{"compound": "Zr-Nb-Au compound ZrNb6Au", "space_group": "Amm2, no. 38", "method": "PET-MAD-S 1.6 (machine-learned potential)", "ΔE_f [eV atom⁻¹]": -0.08}
{"compound": "In6AlP3As4", "space_group": "R3m, no. 160", "method": "LDA", "remark": "doubtful: it includes the strain energy of another functional's geometry", "ΔE_f [eV atom⁻¹]": -0.10}
{"compound": "Mn-Pd-In compound Mn3Pd4In", "space_group": "I4/mmm, no. 139", "method": "LDA", "remark": "not the ground state", "ΔE_f [eV atom⁻¹]": -0.10}
{"compound": "Y4AlIn3O12", "space_group": "P-1", "method": "SCAN", "remark": "doubtful: it includes the strain energy of another functional's geometry", "ΔE_f [eV atom⁻¹]": -3.07}
{"compound": "Pb2SnO4", "space_group": "Pnma", "method": "r²SCAN", "ΔE_f [eV atom⁻¹]": -1.35}
{"compound": "cobalt zirconium silicide Co2ZrSi2", "space_group": "I4/mmm, no. 139", "method": "HSE06", "ΔE_f [eV atom⁻¹]": -0.68}
{"compound": "Pb3Hg2ZnTe6", "space_group": "Cm", "method": "PBEsol", "ΔE_f [eV atom⁻¹]": -0.18}
{"compound": "Hf-Ir compound HfIr8", "space_group": "I4/mmm, no. 139", "method": "MACE-MPA-0 (machine-learned potential)", "ΔE_f [eV atom⁻¹]": -0.27}
{"compound": "CsCl-type ScRh", "experiment": "formation enthalpy -189 kJ/mol", "method": "r²SCAN", "ΔE_f [eV atom⁻¹]": -1.08}
{"compound": "PbGe5Se8", "space_group": "C2/m, no. 12", "method": "PET-MAD-S 1.6 (machine-learned potential)", "remark": "doubtful: it includes the strain energy of another functional's geometry", "ΔE_f [eV atom⁻¹]": -0.19}
{"compound": "LaNi4Ag", "space_group": "F-43m", "method": "HSE06", "ΔE_f [eV atom⁻¹]": -0.12}
{"compound": "Au2HgSiSSe3", "space_group": "Cm, no. 8", "method": "LDA", "remark": "doubtful: it includes the strain energy of another functional's geometry", "ΔE_f [eV atom⁻¹]": -0.10}
{"compound": "Mg4Sn3GeSb8", "space_group": "P1, no. 1", "method": "r²SCAN", "ΔE_f [eV atom⁻¹]": -0.18}
{"compound": "C4H6Se4", "space_group": "P2_1/c, no. 14", "method": "r2SCAN+rVV10", "ΔE_f [eV atom⁻¹]": 0.12}
{"compound": "Pd-Cu-In compound Pd2CuIn", "space_group": "P4/mmm, no. 123", "method": "MACE-MPA-0 (machine-learned potential)", "ΔE_f [eV atom⁻¹]": -0.40}
{"compound": "Sc-Ag-Zn compound ScAg2Zn", "space_group": "Fm-3m, no. 225", "method": "PET-MAD-S 1.6 (machine-learned potential)", "ΔE_f [eV atom⁻¹]": -0.23}
{"compound": "Fe2PtPd", "space_group": "Pmmm", "method": "N12", "remark": "doubtful: it includes the strain energy of another functional's geometry", "ΔE_f [eV atom⁻¹]": -0.09}
{"compound": "Zr-Pd-Bi compound ZrPd6Bi", "space_group": "P4/mmm, no. 123", "method": "PBEsol", "ΔE_f [eV atom⁻¹]": -0.55}
{"compound": "tantalum niobium silicide TaNb2Si6", "space_group": "P1, no. 1", "method": "PET-MAD-S 1.6 (machine-learned potential)", "ΔE_f [eV atom⁻¹]": -0.51}
{"compound": "rubidium potassium hafnium chloride RbKHfCl6", "space_group": "I-4, no. 82", "method": "PET-OMAD-S+D3(BJ) (machine-learned potential)", "ΔE_f [eV atom⁻¹]": -2.12}
{"compound": "Sc-Pd-In compound Sc4Pd3In", "space_group": "R-3m, no. 166", "method": "AM05", "remark": "doubtful: it includes the strain energy of another functional's geometry", "ΔE_f [eV atom⁻¹]": -0.75}
{"compound": "V7Ge", "space_group": "I4/mmm", "method": "LDA", "remark": "doubtful: it includes the strain energy of another functional's geometry", "ΔE_f [eV atom⁻¹]": -0.13}
{"compound": "Ta-Ni-Mo compound Ta2NiMo6", "space_group": "C2/m, no. 12", "method": "r²SCAN", "ΔE_f [eV atom⁻¹]": 0.05}
{"compound": "GeTeS4", "space_group": "P2/m, no. 10", "method": "MS0", "remark": "doubtful: it includes the strain energy of another functional's geometry", "ΔE_f [eV atom⁻¹]": -0.01}
{"compound": "Ni-Pd-Sn compound Ni2PdSn4", "space_group": "R-3m, no. 166", "method": "PET-OMat-S (machine-learned potential)", "ΔE_f [eV atom⁻¹]": -0.29}
{"compound": "Ge3Bi2Se2Te4", "space_group": "R3m", "method": "MACE-MPA-0 (machine-learned potential)", "remark": "doubtful: it includes the strain energy of another functional's geometry", "ΔE_f [eV atom⁻¹]": -0.17}
{"compound": "Lu3HfZn2Al6", "space_group": "R3m", "method": "r²SCAN", "ΔE_f [eV atom⁻¹]": -0.49}
{"compound": "Ga2AlAs2Sb", "space_group": "P3m1", "method": "WC", "ΔE_f [eV atom⁻¹]": -0.24}
{"compound": "Sc4S", "space_group": "Cmce", "method": "SevenNet-0 (machine-learned potential)", "ΔE_f [eV atom⁻¹]": -0.76}
{"compound": "lutetium scandium rhodium oxide Lu4Sc2RhO12", "space_group": "P1, no. 1", "method": "PBEsol", "ΔE_f [eV atom⁻¹]": -2.96}
{"compound": "URuIn5", "space_group": "P4/mmm", "method": "MACE-MPA-0 (machine-learned potential)", "remark": "not the ground state", "ΔE_f [eV atom⁻¹]": -0.08}
{"compound": "Ga2In2As3Sb", "space_group": "P3m1", "method": "LDA", "ΔE_f [eV atom⁻¹]": -0.20}